First-principles data

At the PBEsol level, Na2PbGeSe4 (Cm) (+1.5% biaxial strain in the (010) plane) (remark: without LO-TO splitting) shows a highest zone-center phonon of 262 cm-1. According to PBEsol, Pb4SSe2Te (Cmmm) (remark: without LO-TO splitting) has a highest zone-center phonon of 168 cm-1. At the HSE06 level, ZrAl2 (P6/mmm) (-3% uniaxial strain along [1-100]) (remark: without LO-TO splitting) shows a highest zone-center phonon of 444 cm-1. According to rVV10, monoclinic Zn6Te5S (Cm) ((001) plane strained biaxially by +1%) has a volume of 28.1 Å³/atom. According to r²SCAN+D3(BJ), alpha-PtO2 (P-3m1) has a volume of 11.5 Å³/atom. According to r2SCAN, orthorhombic BaNi3O4 (Cmmm) (lattice fixed to that of BaCu3O4) (remark: doubtful: the run may have ended in a false, metastable or unconverged electronic or spin state) has a lowest optical phonon at the zone centre (negative if imaginary) of -1029 cm⁻¹. At the HSE06 level, tetragonal LaHg3Al (I4mm) ((001) plane strained biaxially by -0.5%) shows a lowest optical phonon at the zone centre (negative if imaginary) of 39.85 cm⁻¹. At the HSE06 level, tetragonal Nb3WMo4 (P4/mmm) (remark: without LO-TO splitting) shows a highest zone-center phonon of 271 cm-1. At the HSE06 level, orthorhombic Ti2TaMo3 (Cmmm) (-1% [100] uniaxial strain) (remark: without LO-TO splitting) shows a highest zone-center phonon of 259 cm-1. At the PET-OMAD-S (machine-learned potential) level, HfGeO4 (P-421m) shows a lowest optical phonon at the zone centre (negative if imaginary) of 88.80 cm⁻¹, a mean lattice thermal conductivity at 300 K of 8.317 W/(m K), a lattice thermal conductivity across the c axis at 300 K of 7.854 W/(m K), a lattice thermal conductivity along the c axis at 300 K of 9.244 W/(m K) and a mean lattice thermal conductivity at 300 K with a single isotope of each element of 8.393 W/(m K). According to OFR2, rhombohedral CuAlSn2O6 (R3) has a formation energy of -1.72 eV/atom. According to SevenNet-0 (machine-learned potential), trigonal ScHf3O2S2 (P3m1) (remark: doubtful: it relaxed to a cell whose proportions differ from the given one's by over 8%) has a bulk modulus of 169 GPa. According to PBEsol, cubic MgZrF6 has a volume of 15.9 Å³/atom. According to MACE-MPA-0 (machine-learned potential), tetragonal LaRh2Pd4 (I4/mmm) has a volume of 17.6 Å³/atom. At the HSE06 level, tetragonal NiGa2Se4 (P-42m) (remark: doubtful) shows a theoretical band gap of 1.22 eV. At the LDA level, trigonal Ir3Si2 (P-3m1) shows a density of states within about 0.2 eV of the Fermi level of 0.204 states/eV per atom. At the LDA level, cubic Ta (Im-3m) (-1% [001] uniaxial strain) shows a volume of 17.1 Å³/atom. In experiments on unstrained Ta (Im-3m), the volume is 18.01 Å³/atom (diffraction). At the HSE06 level, InAl2NAs2 (Imm2) (-0.75% biaxial strain in the (100) plane) (remark: without LO-TO splitting) shows a highest zone-center phonon of 737 cm-1. According to PBEsol, cubic Nb3Ni (Pm-3n) (lattice fixed to that of Nb3Pt) has a magnetic moment of 0.00 μB/atom. At the r2SCAN level, rhombohedral MgSiO3 (R32) (under 4 GPa) shows a volume of 8.5 Å³/atom. Experiment gives MgSiO3 (Pbca) at ambient pressure a volume of 10.41 Å³/atom (diffraction). At the PBEsol level, orthorhombic TaPd2 (Immm) (-0.75% [001] uniaxial strain) shows a lowest optical phonon at the zone centre (negative if imaginary) of 120.5 cm⁻¹. At the HSE06+D3 level, monoclinic BSH (P2_1/m) shows a theoretical band gap of 4.24 eV. At the PBEsol level, tetragonal Hf2Ge (I4/mcm) shows a lowest optical phonon at the zone centre (negative if imaginary) of 93.18 cm⁻¹. At the r²SCAN+D3(BJ)-ATM level, orthorhombic Ag2HgGeSe2Te2 (Fmm2) (-1.5% [100] uniaxial strain) shows an energy relative to the unstrained cell of 0.691 meV/atom and a uniaxial stress, positive in tension of -0.508 GPa.